Computed values

Experiment gives CoCl2 (rhombohedral, R-3m) an ordered moment of 3.1 μB (for Co, neutron diffraction). Calculations on CoCl₂ (P4₂/nmc) with r2SCAN+U+rVV10 yield a max. atomic moment of 2.57 Bohr magnetons, a saturation magnetization of 0.00 T and a lowest energy among non-FM spin configurations, referenced to FM of -27 meV per magnetic atom.
With r²SCAN, we obtain for TiO₂ (I4̄2d) a magnetic moment per atom of 0.00 μ_B/atom.
With PBE0, we obtain for CsAsF₆ (R3̄) a calculated E_g of 9.10 eV.
Calculations on orthorhombic K₂Mn₂(SO₄)₃ with r2SCAN+U yield a magnetic moment per atom of 0.00 μ_B/atom.
Calculations on AsBrCl₄ (P4̄3m) with r2SCAN+D4 yield a magnetic moment per atom of 0.00 μ_B/atom.
Calculations on RbNiWCl₆ (Pmma) (double counting: following, kelvin: 600) with PBEsol+DMFT at 600 K yield a DMFT magnetic-ion character of the band-edge states (lesser of the two edge values, 0 if there is no gap or a broad band defines it) of 0.0 %.
Calculations on MnFe4Si3 (Im-3m) with GGA-PBE yield a volume of 10.7 A^3/atom.
In experiments on SbI3 (R-3), the volume is 42.20 Å³/atom (diffraction). Calculations on trigonal SbI₃ with r2SCAN+rVV10 yield a volume of 41.2 A^3/atom.
With r²SCAN, we obtain for MgCr₅SeS₇ (R3m) a magnetic moment per atom of 1.14 μ_B/atom.
With r²SCAN, we obtain for CsNa2TaS4 (I-42m) a volume of 29.6 A^3/atom.
Calculations on Ti₂Ni₃Be (P6₃/mmc) with r²SCAN yield a mass per unit volume of 6.58 g/cc, an E_coh of 4.93 eV atom⁻¹ and a DOS at the Fermi level of 0.97 per eV per atom.
With PBE+U, we obtain for FeVO₃ (R3c) a mass per unit volume of 4.91 g/cc.